Simulation summary

## Cu2HfGa (Fm-3m)
r2SCAN meta-GGA results
V/N: 14.5 A^3/atom

## Ta4RhSi (P4/mcc)
r2SCAN meta-GGA results
V/N: 16.6 A^3/atom

## NiAuAl4 (P4/mmm)
r2SCAN meta-GGA results
V/N: 16.5 A^3/atom

## Y3ScMg2 (P4/mmm)
r2SCAN meta-GGA results
V/N: 28.3 A^3/atom

## Mg3Pt3Ga2 (P6_3/mcm)
r2SCAN meta-GGA results
V/N: 16.6 A^3/atom

## AgF (P21/m)
r2SCAN meta-GGA results
V/N: 14.3 A^3/atom
observed: AgF (Fm-3m): volume = 14.89 Å³/atom (diffraction)

## SrPt4Sb6 (C2/c)
r2SCAN meta-GGA results
V/N: 24.6 A^3/atom

## AgPbH2Cl8 (P-1)
r2SCAN+rVV10 results
V/N: 24.1 A^3/atom

## NaHg (Cmcm)
r2SCAN meta-GGA results
V/N: 25.1 A^3/atom
observed: volume = 25.26 Å³/atom (diffraction)

## BiCdS2Cl (Pnma)
r2SCAN meta-GGA results
V/N: 24.2 A^3/atom
observed: volume = 23.76 Å³/atom (293 K, diffraction)

## PaRuPt2 (P4/mmm)
r2SCAN meta-GGA results
V/N: 17.1 A^3/atom

## CsLiCoSe2 (I-4m2)
r2SCAN+rVV10 results
V/N: 24.8 A^3/atom

## Pb2AuNpO8 (C2/m)
r2SCAN meta-GGA results
V/N: 14.6 A^3/atom

## Mn2O(PO4) (Pnma)
r2SCAN+U results
V/N: 12.0 A^3/atom

## C13H13BrF3NO5 (P-1)
r2SCAN+rVV10 results
V/N: 10.2 A^3/atom

## RbKPu2Cl8 (P2/m)
r2SCAN+rVV10 results
V/N: 33.0 A^3/atom